Calculations on LaB6 (Pm-3m) with vdW-DF-cx yield a G_iso of 130 GPa, a Young's modulus (isotropic average) of 313 GPa, a Poisson's ratio (polycrystalline average) of 0.205, an elastic constant C11 of 476 GPa, an elastic constant C12 of 26.8 GPa and an elastic constant C13 of 26.8 GPa. When it is measured, the Young's modulus is 400 GPa, the Poisson's ratio is 0.2, the C11 is 453.3 GPa (single crystal, 300 K, sound velocity) and the C12 is 18 GPa (single crystal, 200 K, ultrasonic). Calculations on Al (Fm-3m) with LAK yield a G_iso of 47.3 GPa, a Young's modulus (isotropic average) of 122 GPa, a Poisson's ratio (polycrystalline average) of 0.291, an elastic constant C11 of 153 GPa, an elastic constant C12 of 69.2 GPa and an elastic constant C13 of 69.2 GPa. In the lab, it shows a shear modulus of 25 GPa (fcc, 298 K), a Young's modulus of 68 GPa (wrought/cast), a Poisson's ratio of 0.33 (>99.5% pure), a C11 of 108 GPa (fcc) and a C12 of 61 GPa (single crystal, 300 K). Calculations on spinel MnFe2O4 (Fd-3m) with RPBE yield a G_iso of 51.3 GPa, a Young's modulus (isotropic average) of 137 GPa, a Poisson's ratio (polycrystalline average) of 0.336, an elastic constant C11 of 184 GPa, an elastic constant C12 of 116 GPa and an elastic constant C13 of 116 GPa. Calculations on CuH (No. 186) with rev-vdW-DF2 yield a G_iso of 32.7 GPa, a Young's modulus (isotropic average) of 89.2 GPa, a Poisson's ratio (polycrystalline average) of 0.366, an elastic constant C11 of 155 GPa, an elastic constant C12 of 90.5 GPa and an elastic constant C13 of 88.2 GPa. Calculations on Cu6Sn5 (C2/c) with r2SCANh yield a G_iso of 48.8 GPa, a Young's modulus (isotropic average) of 125 GPa, a Poisson's ratio (polycrystalline average) of 0.280, an elastic constant C11 of 166 GPa, an elastic constant C12 of 62.9 GPa and an elastic constant C13 of 56.4 GPa. Experimentally, it has a shear modulus of 32.68 GPa (293 K, from Young's modulus and Poisson's ratio measured in compression), a Young's modulus of 112.3 GPa (nanoindentation) and a Poisson's ratio of 0.31 (ultrasonic pulse-echo). With BLYP, we obtain for rocksalt KF a G_iso of 16.7 GPa, a Young's modulus (isotropic average) of 41.9 GPa, a Poisson's ratio (polycrystalline average) of 0.252, an elastic constant C11 of 56.8 GPa, an elastic constant C12 of 13.9 GPa and an elastic constant C13 of 13.9 GPa. When it is measured, the shear modulus is 16.7 GPa (NaCl structure, polycrystal, 298 K, Voigt-Reuss-Hill average of single-crystal constants, from single-crystal elastic constants), the Young's modulus is 41 GPa, the Poisson's ratio is 0.275 (isotropic average of measured elastic constants), the C11 is 65.6 GPa (single crystal, 300 K) and the C12 is 14.27 GPa (B1, single crystal, 298 K, adiabatic). With r2SCAN0, we obtain for rock-salt YbSe (Fm-3m) a G_iso of 39.4 GPa, a Young's modulus (isotropic average) of 94.8 GPa, a Poisson's ratio (polycrystalline average) of 0.203, an elastic constant C11 of 129 GPa, an elastic constant C12 of 15.0 GPa and an elastic constant C13 of 15.0 GPa. Calculations on galenobismutite (PbBi2S4) with r2SCANh (remark: it relaxed far from the starting structure) yield a G_iso of 19.8 GPa, a Young's modulus (isotropic average) of 49.0 GPa, a Poisson's ratio (polycrystalline average) of 0.235, an elastic constant C11 of 37.8 GPa, an elastic constant C12 of 18.5 GPa and an elastic constant C13 of 1.6 GPa. With BLYP, we obtain for cubic perovskite KMnF3 (No. 221) a G_iso of 24.9 GPa, a Young's modulus (isotropic average) of 65.1 GPa, a Poisson's ratio (polycrystalline average) of 0.308, an elastic constant C11 of 94.0 GPa, an elastic constant C12 of 37.6 GPa and an elastic constant C13 of 37.6 GPa. Experimentally, it has a shear modulus of 30.96 GPa (perovskite, single crystal, 298 K, Hill average of single-crystal constants, ultrasonic pulse), a Poisson's ratio of 0.294 (perovskite, single crystal, 298 K, Hill average of single-crystal constants, ultrasonic pulse), a C11 of 114.6 GPa (perovskite, single crystal, 298 K, Brillouin light scattering) and a C12 of 40.5 GPa (cubic, single crystal, Brillouin scattering). Calculations on alpha-Sr3(PO4)2 (No. 166) with revPBE yield a G_iso of 27.8 GPa, a Young's modulus (isotropic average) of 73.3 GPa, a Poisson's ratio (polycrystalline average) of 0.320, an elastic constant C11 of 115 GPa, an elastic constant C12 of 56.5 GPa and an elastic constant C13 of 34.6 GPa. With revPBE, we obtain for alpha-CsCl (No. 221) a G_iso of 4.38 GPa, a Young's modulus (isotropic average) of 11.5 GPa, a Poisson's ratio (polycrystalline average) of 0.313, an elastic constant C11 of 27.1 GPa, an elastic constant C12 of 1.8 GPa and an elastic constant C13 of 1.8 GPa. In experiments on it, the shear modulus is 9.91 GPa (CsCl structure, polycrystal, 298 K, Voigt-Reuss-Hill average of single-crystal constants, from single-crystal elastic constants), the Young's modulus is 25.17 GPa (CsCl structure, polycrystal, 298 K, Voigt-Reuss-Hill average of single-crystal constants, from single-crystal elastic constants), the Poisson's ratio is 0.27 (cubic, polycrystal, 293 K), the C11 is 36.8 GPa (CsCl structure, 298 K, adiabatic) and the C12 is 9 GPa. Calculations on wurtzite ZnO (P63mc) with optB86b-vdW yield a G_iso of 39.7 GPa, a Young's modulus (isotropic average) of 109 GPa, a Poisson's ratio (polycrystalline average) of 0.369, an elastic constant C11 of 194 GPa, an elastic constant C12 of 117 GPa and an elastic constant C13 of 102 GPa. In the lab, it shows a shear modulus of 43 GPa (wurtzite, single crystal, average computed from measured stiffnesses), a Young's modulus of 124 GPa (wurtzite), a Poisson's ratio of 0.358 (hexagonal, 293 K, polycrystal average from single-crystal data), a C11 of 209.7 GPa (single crystal), a C12 of 121.1 GPa (zincite, single crystal, 298 K) and a C13 of 105.1 GPa (zincite, single crystal, 298 K). Calculations on DyVO4 (I41/amd) with r2SCAN+D3 yield a G_iso of 55.0 GPa, a Young's modulus (isotropic average) of 147 GPa, a Poisson's ratio (polycrystalline average) of 0.336, an elastic constant C11 of 274 GPa, an elastic constant C12 of 52.7 GPa and an elastic constant C13 of 92.3 GPa. When it is measured, the C11 is 242 GPa and the C12 is 50 GPa. With rVV10, we obtain for geversite (PtSb2) a G_iso of 50.4 GPa, a Young's modulus (isotropic average) of 128 GPa, a Poisson's ratio (polycrystalline average) of 0.274, an elastic constant C11 of 191 GPa, an elastic constant C12 of 46.7 GPa and an elastic constant C13 of 46.7 GPa. Experiment gives it a C11 of 260 GPa (pyrite, single crystal, 298 K, ultrasonic pulse-echo) and a C12 of 68 GPa (pyrite, single crystal, 298 K, ultrasonic pulse-echo). Calculations on hexagonal close-packed Tm with vdW-DF-cx yield a G_iso of 32.6 GPa, a Young's modulus (isotropic average) of 79.8 GPa, a Poisson's ratio (polycrystalline average) of 0.226, an elastic constant C11 of 92.2 GPa, an elastic constant C12 of 27.9 GPa and an elastic constant C13 of 25.0 GPa. Experiment gives it a shear modulus of 30.4 GPa, a Young's modulus of 73.9 GPa (hcp), a Poisson's ratio of 0.213 (hcp, 300 K), a C11 of 92.5 GPa (ultrasonic velocities at room temperature) and a C12 of 33.5 GPa (ultrasonic velocities at room temperature). Calculations on AlB2-type ScB2 with BEEF-vdW yield a G_iso of 198 GPa, a Young's modulus (isotropic average) of 442 GPa, a Poisson's ratio (polycrystalline average) of 0.119, an elastic constant C11 of 500 GPa, an elastic constant C12 of 49.3 GPa and an elastic constant C13 of 69.8 GPa. As measured, it has a Young's modulus of 480 GPa (experiment quoted from Levchenko et al.).